{"formula": "carbon", "sg": "Fd-3m", "case": "pressurized to 6 GPa", "experimental value": "C (Fd-3m) at ambient pressure: volume = 5.67 Å³/atom (323 K, diffraction)", "xc": "PET-OMAD-S (machine-learned potential)", "atomic volume [A^3/atom]": 5.5}